Computed values

CaYPtGa (space group No. 38) / PBEsol (remark: without LO-TO splitting) / highest Γ-point phonon frequency 215 1/cm
IrPdCuAl (space group No. 216) / WC / cell volume per atom 13.3 Å3/atom
InSi2 (space group R-3m) / PBEsol / orientation-averaged ρλ product 12.18 10⁻¹⁶ Ω m² / product of resistivity and electron mean free path in the ab plane 17.39 10⁻¹⁶ Ω m² / bulk resistivity × MFP, c direction 7.608 10⁻¹⁶ Ω m² / Poisson's ratio (Voigt–Reuss–Hill average) 0.289 / longitudinal acoustic velocity (polycrystalline average) 4.572 km s⁻¹ / polycrystalline shear wave velocity 2.489 km s⁻¹
Zr₃Ge₃Ta₂C₂ (space group No. 69) / HISS / calculated electronic band gap 0.00 eV
CaCo₂SiSb (space group No. 107), +2.4% (001) biaxial strain / r2SCAN / cell parameter a 4.070 Å / unit-cell parameter c 10.51 Å / density ρ 5.872 g/cm3 / average nearest-neighbor distance 2.478 Å / shortest Sb–neighbor distance in the first coordination shell 2.494 Å / distance from antimony to the furthest atom in its first coordination sphere 2.494 Å
grumiplucite (HgBi2S4) (space group C2/m) / TPSS / calculated electronic band gap 1.49 eV; vs measured: band gap 1.41 eV (powder, diffuse reflectance)
Cr3Si-type Ti₃Hg / HSE06 / E_form -0.13 eV per atom
D03 triiron silicide, [110] axis strained uniaxially by -3.6% / MACE-MPA-0 (machine-learned potential) / E_strained − E_unstrained 10.47 meV per atom / uniaxial tensile stress (negative in compression) -7.818 GPa
GaPS2Se2 (space group P1), on the lattice of AlPS2Se2 / MN12-SX / calculated direct band gap 3.437 eV
YSbOS₂ (space group No. 129) / r²SCAN+D3(BJ) (remark: without LO-TO splitting) / highest Γ-point phonon frequency 548 1/cm
AgPdO₂ (space group No. 47), at the lattice parameters of AgCuO₂ / LDA / electronic DOS in a window of about ±0.2 eV centered on the Fermi energy 0.368 states/eV per atom / average electron speed at the Fermi level 3.452 10⁵ m/s
BaCu₂SiS₄ (space group No. 121), at the lattice parameters of SrCu₂SiS₄ / r2SCAN (remark: without LO-TO splitting) / highest Γ-point phonon frequency 539 1/cm